| Compound | Symmetry | System | Method | Remark | Result | experiment |
|---|---|---|---|---|---|---|
| CuGe2SnO5 | P3m1 | +1.5% biaxial strain in the (0001) plane | rev-vdW-DF2 | - | unit-cell edge length a 3.221 angstrom; lattice parameter c 14.90 angstrom; ρ 5.053 g/cc; mean nearest-neighbour (NN) spacing 2.037 angstrom; shortest center-to-vertex distance in the O coordination polyhedron 1.861 angstrom; longest center-to-vertex distance in the O coordination polyhedron 2.131 angstrom | - |
| SrTlMn2F7 | Imma | - | PBE+U | - | net magnetic moment μ 0.00 μB/atom | - |
| In6Ga2Te7S | Amm2 | +1% uniaxial strain along [100] | r²SCAN | - | theoretical direct gap Eg,dir 0.237 eV | - |
| SmTiCo11 | Imm2 | - | PBE | - | unit-cell edge length a 4.678 angstrom; b-axis lattice constant 8.382 angstrom; lattice parameter c 8.353 angstrom | - |
| YCo3As3 | Ama2 | - | PBE | - | net magnetic moment μ 0.00 μB/atom | - |
| CuAlSSe | Pmm2 | - | PET-MAD-S 1.6 (machine-learned potential) | - | polycrystalline shear modulus in the Voigt-Reuss-Hill approximation 31.61 GPa; E_Hill 83.30 GPa; isotropic Poisson ratio (VRH) 0.318; polycrystalline longitudinal sound velocity 5.299 km/s; transverse elastic wave velocity in the polycrystal 2.739 km/s; Debye temperature ΘD from the average sound velocity 337.1 K | - |
| ordered W0.75Mo0.25Se1.5Te0.5 | Pmm2 | - | PBE+D3(BJ) | - | B0 54 GPa | - |
| TiSiO4 | C2 | +1% biaxial strain in the (001) plane | CHGNet 0.3.0 (machine-learned potential) | - | atomic volume 21.0 Å3/atom | - |
| Li3Mg3Ag2 | Amm2 | +2% biaxial strain in the (001) plane, other dimensions held | PBEsol | - | average DOS within approximately ±0.2 eV of the Fermi level 0.361 states/eV per atom; strain energy 3.889 meV atom⁻¹; mean biaxial stress (tension positive) 1.806 GPa | - |
| ordered Sn0.75Si0.25O2 | P2/m | on the lattice of Sn3GeO8 | PBE | - | directionally averaged hole effective mass (harmonic mean) 1.794 m₀ | - |
| In2Al3B3N8 | Pm | - | PBEsol | - | atomic volume 9.6 Å3/atom | - |
| LiZnAuSn | F-43m | at 6 GPa | r2SCAN+SOC | - | atomic volume 16.2 Å3/atom | - |
| TiTaMoSi6 | P2 | - | LDA | - | average DOS within approximately ±0.2 eV of the Fermi level 0.328 states/eV per atom | - |
| KAg2BN2 | I4/mmm | - | LDA | - | polycrystalline shear modulus in the Voigt-Reuss-Hill approximation 8.65 GPa; E_Hill 25.19 GPa; c11 104.1 GPa; c12 83.76 GPa; c13 88.08 GPa; c33 149.8 GPa | - |
| AgBr | F-43m | - | PET-MAD-S 1.6 (machine-learned potential) | - | atomic volume 30.5 Å3/atom | AgBr (Fm-3m): volume 24.07 Å³/atom (diffraction) |
| ordered In0.5Ga0.5ClBr | C2/m | +2% biaxial strain in the (100) plane | rev-vdW-DF2 | - | unit-cell edge length a 11.47 angstrom; b-axis lattice constant 3.776 angstrom; lattice parameter c 8.335 angstrom; ρ 4.161 g/cc; mean nearest-neighbour (NN) spacing 2.613 angstrom; shortest center-to-vertex distance in the In coordination polyhedron 3.282 angstrom | - |
| Hf2Ti3B2C3 | Cm | +1% biaxial strain in the (010) plane | PBE | - | longest center-to-vertex distance in the C coordination polyhedron 2.359 angstrom; strain perpendicular to the (010) plane -0.423 % | - |
| CoPbH3 | Cmcm | at 2 GPa | rVV10 | - | unit-cell edge length a 3.286 angstrom; b-axis lattice constant 13.61 angstrom; lattice parameter c 4.988 angstrom; ρ 8.016 g/cc; mean nearest-neighbour (NN) spacing 1.497 angstrom; shortest center-to-vertex distance in the Co coordination polyhedron 1.592 angstrom | - |
| ordered Sn0.125Si0.875 | R3m | - | PET-OMat-S (machine-learned potential) | - | atomic volume 22.1 Å3/atom | - |
| cubic SrMoO3 | Pm-3m | - | PBE | - | unit-cell edge length a 3.997 angstrom; ρ 6.021 g/cc; mean nearest-neighbour (NN) spacing 2.164 angstrom | a = 3.975 Å (perovskite), density 6.127 g/cm³ (cubic perovskite, theoretical density) |
| β-quartz GeO2 | - | - | r²SCAN | - | electron effective mass 0.40 m₀ | - |
| TiNb | Cmmm | - | LDA | doubtful: it includes the strain energy of another functional's geometry | E_f 0.03 eV atom⁻¹ | - |
| Na3Ag2 | P4/mmm | at 1 GPa | PBEsol | - | atomic volume 22.8 Å3/atom | - |
| hexagonal FeTe | - | - | WC | - | net magnetic moment μ 0.87 μB/atom | - |
| LiGaO2 | I41/amd | - | PBEsol | - | ρ 5.171 g/cc; mean nearest-neighbour (NN) spacing 1.970 angstrom; unit-cell edge length a 4.047 angstrom; lattice parameter c 8.522 angstrom; average nearest-neighbor distance at the 6-coordinate Ga site 2.004 angstrom | LiGaO2 (phase not stated): density 4187 kg/m³, or 4.187 g/cm³ (single crystal, orthorhombic 2mm) |
| Sr2OI2 | Cmmm | - | SevenNet-0+D3(BJ) (machine-learned potential) | - | B0 33 GPa | - |
| TiIrO4 | P21/c | - | PBEsol+U | - | average DOS within approximately ±0.4 eV of the Fermi level 0.374 states/eV per atom | - |
| wurtzite BN | - | +1% uniaxial strain along [0001] | PBE+D3(BJ) | - | strain energy 1.843 meV atom⁻¹; stress along the uniaxial loading direction (positive for tension) 10.01 GPa | - |
| CoNiCu2 | Imm2 | +3% uniaxial strain along [001], other dimensions held | PBEsol | - | average DOS within approximately ±0.2 eV of the Fermi level 1.104 states/eV per atom; mean carrier speed at the Fermi energy 2.445 10⁵ m/s; spin polarization around the Fermi energy -66.81 %; maximum site-projected spin moment 1.609 μB; stress along the uniaxial loading direction (positive for tension) 8.789 GPa | - |
| alpha-Ti | - | +2.4% biaxial strain in the (0001) plane, other dimensions held | PET-MAD-S 1.6 (machine-learned potential) | - | strain energy 15.19 meV atom⁻¹; mean biaxial stress (tension positive) 5.694 GPa | - |
| Ga2TaNbN4 | P3m1 | P3m1 order with 20% unlike pairs | PBE | - | ρ 7.511 g/cc; mean nearest-neighbour (NN) spacing 2.131 angstrom | - |
| Ag6InSi | P4/mmm | +1.5% biaxial strain in the (001) plane, other dimensions held | r²SCAN | - | average DOS within approximately ±0.2 eV of the Fermi level 0.293 states/eV per atom; strain energy 4.432 meV atom⁻¹; mean biaxial stress (tension positive) 2.813 GPa | - |